Calculated properties

1T-HfSe2 [P-3m1], -2.4% uniaxial strain along [11-20]; rev-vdW-DF2 (remark: without LO-TO splitting); ω_max(Γ) 219 cm-1
mohite (Cu2SnS3), under uniaxial strain of +1% in the [001] direction, other dimensions fixed; HSE06 hybrid DFT; calculated electronic band gap 0.53 eV
SrLaAg2Ge2 [P-3m1]; HSE06 hybrid DFT; V/N 24.9 A^3/atom
TiZr2Si2 [P4/mbm]; HSE06 hybrid DFT (remark: doubtful: it includes the strain energy of another functional's geometry); formation energy per atom -0.93 eV atom⁻¹
BaS3 [Cmcm]; DFT-LDA; formation energy per atom -1.20 eV atom⁻¹
Zr3S5Te [P3m1], +3% uniaxial strain along [11-20]; r2SCAN+D3(BJ); mean ε_trans -0.623 %
Rb2CaCd2Te4 [C2/m]; DFT-LDA; calculated minimum direct band gap 1.145 eV
CsCl-type PdIn, uniaxial [110] strain of +0.8%; r2SCAN meta-GGA (remark: without LO-TO splitting); ω_max(Γ) 143 cm-1
MoPt2 [Immm], -3% uniaxial strain along [010]; optB88-vdW; V/N 15.4 A^3/atom [measured: unstrained MoPt2 (Immm): volume = 14.77 Å³/atom (diffraction)]
Ti2Pt2PbSi [R3m]; r2SCAN meta-GGA; formation energy per atom -0.82 eV atom⁻¹
LiNO2 [Amm2]; HSE06 hybrid DFT (remark: doubtful: it relaxed to a cell whose proportions differ from the given one's by over 8%); V/N 13.1 A^3/atom
Cd4TeS3 [P-43m]; r2SCAN meta-GGA; orientation-averaged phonon thermal conductivity at 300 K 5.980 W/(m·K); average lattice thermal conductivity of the isotopically pure crystal at 300 K 6.108 W/(m·K)